| Compound | Space group | System | Method | Result | lab value |
|---|---|---|---|---|---|
| trigonal BaSi2 | P-3m1 | -1.5% biaxial strain in the (0001) plane | PET-OMAD-S (machine-learned potential) | V/N 24.2 A^3/atom | unstrained BaSi2 (P-3m1): volume 25.20 Å³/atom (diffraction) |
| cadmium mercury zinc telluride CdHg₄Zn₃Te₈ | R3m, no. 160 | - | r2SCAN | V/N 32.8 A^3/atom | - |
| zirconium tin selenide ZrSn₂Se₆ | R-3, no. 148 | - | rVV10 | heat of formation -0.57 eV atom⁻¹ | - |
| intermetallic LaMgAuAg | R3m, no. 160 | - | MACE-MPA-0 (machine-learned potential) | lowest ω_opt(Γ) (< 0 if imaginary) 70.23 1/cm | - |
| LaCoNiAs2 | I-4m2 | -3% uniaxial strain along [001], other dimensions held | PBEsol+SOC | net magnetization 0.09 μB per atom | - |
| Sn₄Sr₂Te₅S | C2/m, no. 12 | - | mBEEF | V/N 32.8 A^3/atom | - |
| titanium niobium carbide TiNbC | R-3m, no. 166 | - | HSE06 | heat of formation -0.69 eV atom⁻¹ | - |
| Ga6P2As3Sb | P-4m2 | +1% biaxial strain in the (001) plane | HSE06 | lattice strain Δd/d_0 of the (001) planes -0.854 % | - |
| CSi3 | R3m | - | PET-OMAD-S (machine-learned potential) | V/N 14.5 A^3/atom | - |
| MoKCs₂Br₄F₂ | I4/mmm, no. 139 | - | PBEsol | computed band-gap energy 0.75 eV | - |
| RbK2Ag3Sb2 | R-3m | - | HLE16 | ⟨ε_∞⟩ 5.758; static refractive index n(0) averaged over directions 2.400 | - |
| iron gold fluoride FeAuF₆ | R-3, no. 148 | on the lattice of RuAuF6 | r2SCAN | net magnetization 0.38 μB per atom | - |
| TlGaO2Cl2 | C2/c | - | HSE06+D3(BJ) | polycrystalline shear modulus in the Voigt-Reuss-Hill approximation 21.52 GPa; E_VRH 54.96 GPa; highest Gamma-point phonon wavenumber of the calculated cell 712.0 1/cm; mixing energy relative to TlOCl and GaOCl in the Pmmn structure 9.744 meV per atom; polycrystalline Poisson's ratio ν (Hill average) 0.277 | - |
| Zr₃S₂Se₄ | R3, no. 146 | -2% uniaxial strain along [0001] | rVV10 | computed lowest direct bandgap 1.003 eV | - |
| Pb₂MgGe₂S₅ | R3m, no. 160 | - | GW (G₀W₀@PBEsol) | computed lowest direct bandgap 0.637 eV | - |
| K2Na2HgAs2 | R-3m | - | evGW@r²SCAN | computed lowest direct bandgap 2.002 eV | - |